First-principles data

BaGa2S2Se2 [Cccm], hole-type charge carriers by HSE06+SOC => thermopower S with 1e+18 carriers/cm³ at 600 K 613 μV/K, thermopower S with 1e+19 carriers/cm³ at 600 K 416 μV/K, thermopower S with 1e+20 carriers/cm³ at 600 K 225 μV/K, thermopower S with 1e+21 carriers/cm³ at 600 K 72 μV/K
Ba2La2NiO12Te2 [R-3] by r²SCAN+U => root-mean-square displacement of Ba along one axis at 298 K 0.088 Å, root-mean-square displacement of La along one axis at 298 K 0.072 Å, root-mean-square displacement of Ni along one axis at 298 K 0.069 Å, root-mean-square displacement of Te along one axis at 298 K 0.058 Å, root-mean-square displacement of O along one axis at 298 K 0.090 Å
Ba5S6Sr [C2/m], at 600 K by r²SCAN+rVV10 => median MFP of heat-carrying phonons 42 nm, median group velocity of heat-carrying phonons 2.1 km/s, median τ of heat-carrying phonons 17 ps
CsF2HO6S2 [C2/c] by r²SCAN (remark: has imaginary modes; without LO-TO splitting) => maximum zone-center phonon frequency (no LO-TO splitting) 1501 cm⁻¹
Bi2GeSe4 [R-3m], electrons by r²SCAN+SOC (remark: The undoped crystal's own electrons and holes change the coefficient by 10 μV/K or more up to 10¹⁹ per cm³ at 600 K and up to 10¹⁹ at 900 K, and the second set's often at heavier doping and lower temperature too. Those values, of which some even have their sign reversed, hang on the gap, and on giving electrons and holes the same relaxation time. r2SCAN usually makes a gap too narrow. HSE06 gives these bands a gap of 0.33 eV) => thermopower S with 1e+18 carriers/cm³ at 300 K -273 μV/K, thermopower S with 1e+19 carriers/cm³ at 300 K -120 μV/K, thermopower S with 1e+20 carriers/cm³ at 300 K -51 μV/K
FNbO4Zr [P2221] by r²SCAN => Zr-projected mean phonon frequency 223 cm⁻¹, Nb-projected mean phonon frequency 260 cm⁻¹, O-projected mean phonon frequency 429 cm⁻¹, F-projected mean phonon frequency 276 cm⁻¹
Cu2MgO4 [I41/a], at 600 K by r²SCAN => cubic anharmonicity of the forces at classical thermal amplitudes as a percentage of the harmonic term 20, 100 × τ_4ph⁻¹/τ_total⁻¹ for heat-carrying modes 22, Wigner coherence term as a percentage of total κL 21
GeO6V2 [P-1], at 300 K by r²SCAN+U => a-axis κph within one 100 nm crystallite 15 W/m·K, lattice thermal conductivity along the b axis within a single 100 nm grain 5.7 W/m·K, single-grain lattice thermal conductivity κl (c axis, 100 nm grain) 6.6 W/m·K
Sr2CaAsN [P4/mmm] by r²SCAN+rVV10 and r²SCAN => average longitudinal optical (LO) phonon energy 29 meV
CaF6FeMn [P42nm], at 300 K by r²SCAN+U => phonon frequency below which 50% of the heat is carried 68 cm⁻¹, phonon frequency below which 90% of the heat is carried 198 cm⁻¹
Sr4Hf3O10 [Cmce] by r²SCAN (remark: has imaginary modes; without LO-TO splitting) => maximum zone-center phonon frequency (no LO-TO splitting) 824 cm⁻¹
As4CdSi2Zn [I-4] by r²SCAN (remark: without LO-TO splitting) => maximum zone-center phonon frequency (no LO-TO splitting) 394 cm⁻¹
CaCl2·2H2O [Pbcn] by r²SCAN+rVV10 => cell volume per atom 14 A^3/atom; vs observed: volume = 14.76 Å³/atom (diffraction)
HoPtSb [F-43m] by r²SCAN => band center of the strongest IR absorption 128 cm⁻¹, intensity of the strongest IR band 72.4 km/mol, ΣI_IR 111 km/mol, highest polar longitudinal optical phonon frequency 153 cm⁻¹
BeCd4Te5 [I-4] by r²SCAN+rVV10 and r²SCAN => band center of the strongest IR absorption 414 cm⁻¹, intensity of the strongest IR band 668 km/mol, ΣI_IR 1860 km/mol, highest polar longitudinal optical phonon frequency 423 cm⁻¹
strontium vanadate chlorapatite (Sr5V3O12Cl) by HSE06 => optical dielectric constant 3.23, refractive index 1.80, birefringence Δn 0.012, normal-incidence reflectivity from ε∞ 0.081, electronic polarizability volume 33.6 Å³ per formula unit